DFT-LDA run on Al2Ga2P3As in Pm, +1.6% uniaxial strain along [100] finished: conduction-band effective mass = 0.25 m₀
DFT (PBEsol) run on TlSe-type InGaSe2 in I4/mcm, +0.75% biaxial strain in the (110) plane finished: cell volume per atom = 25 Å³/atom
LAK run on CrTiHfN3 in P3m1 finished: magnetization M = 0.4 μB/atom
PET-MAD-S 1.6 (machine-learned potential) run on GeSi4C5 in R3m (remark: doubtful: it includes the strain energy of another functional's geometry) finished: formation energy per atom = 0.6 eV atom⁻¹
SCC-DFTB (tight binding) run on Si (silicon) in I4/mmm (remark: doubtful: it relaxed to a cell whose proportions differ from the given one's by over 8%) finished: total energy relative to the beta-tin structure = 352.3 meV per atom
MACE-MPA-0 (machine-learned potential) run on MgMn4O8 in F-43m finished: cell volume per atom = 12 Å³/atom
DFT (PBEsol) run on RuCoSi2 in P4/mmm, at 3 GPa finished: cell volume per atom = 11 Å³/atom
optB88-vdW run on VHfTaSe6 in P3m1, +1.5% biaxial strain in the (0001) plane finished: magnetization M = 0.1 μB/atom
DFT (PBEsol) run on BiTiO3 in R-3c finished: formation energy per atom = -2.1 eV atom⁻¹
PET-OMat-S (machine-learned potential) run on IrCo2Ni in P3m1, -0.5% uniaxial strain along [1-100] finished: E_strained − E_unstrained = 0.284 meV per atom, uniaxial stress σ (positive in tension) = -1.529 GPa
rev-vdW-DF2 run on BN in P-6m2 finished: Voigt–Reuss–Hill shear modulus = 96.28 GPa, aggregate Young's modulus Y (VRH) = 234.9 GPa, C11 = 888.9 GPa, C12 = 201.1 GPa, C13 = -0.68 GPa; vs experiment: BN (cubic (c-BN), F-43m): shear modulus = 405 GPa; BN (hexagonal, P63/mmc): Young's modulus = 35 GPa (ceramic, hot-pressed, perpendicular to pressing direction)
DFT (PBEsol) run on TaNbC in P2/m, -0.5% biaxial strain in the (001) plane finished: longest center-to-vertex distance in the C coordination polyhedron = 2.182 angstrom, out-of-plane strain ε⊥ for the (001) orientation = 0.368 %
HSE06@PBE run on K4ZnAs2 in C2221 finished: calculated energy band gap = 1.5 eV
DFT (PBEsol) run on Si2GeO6 in C2, +0.8% biaxial strain in the (001) plane (remark: doubtful) finished: direction-averaged hole mass mh (harmonic mean) = 3.208 m₀
PBE0 run on ScInGa2O6 in R3, -1.5% biaxial strain in the (0001) plane finished: calculated direct gap Eg,dir = 5.549 eV
DFT (PBE) run on Al3As2Sb in P3m1, -1.5% biaxial strain in the (11-20) plane finished: out-of-plane strain ε⊥ for the (11-20) orientation = 0.938 %
SevenNet-l3i5 (machine-learned potential) run on CoNi2Mn in P2/m finished: formation energy per atom = 0.0 eV atom⁻¹
PBE+D3(BJ) run on B1 lithium hydride (remark: without LO-TO splitting) finished: highest-frequency Γ mode without LO–TO splitting = 684 cm⁻¹; vs experiment: highest zone-centre phonon = 590.4 cm⁻¹ (zone-centre TO phonon)
r2SCAN meta-GGA run on B20 cobalt monosilicide in P213, at 2 GPa finished: melting temperature = 1976 K; vs experiment: CoSi (P213) at ambient pressure: melting point = 1415 °C, or 1688 K
PBE+D3(BJ) run on SnGeS2Se2 in Pm, +0.8% uniaxial strain along [001] finished: longest center-to-vertex distance in the Se coordination polyhedron = 2.686 angstrom, average lateral strain = -0.237 %
DFT (PBE) run on HfSi4C5 in P3m1 finished: mass density = 5.042 g/cc, mean nearest-neighbour distance = 1.927 angstrom, lattice parameter a = 3.172 angstrom, c = 13.26 angstrom, mean bond length between the Hf site and its 4 nearest neighbours = 2.116 angstrom
PET-MAD-S 1.6 (machine-learned potential) run on Ca3BN2Br3 in R32 finished: cell volume per atom = 25 Å³/atom
LDA+SOC run on RuSi2 in Fm-3m, on the lattice of CoSi2 finished: DOS near EF (about ±0.2 eV) = 0.581 states/eV per atom, mean Fermi speed = 6.487 10⁵ m/s
DFT (PBE) run on SrPbTiSnO6 in R3m, +0.75% uniaxial strain along [0001] finished: average lateral strain = -0.175 %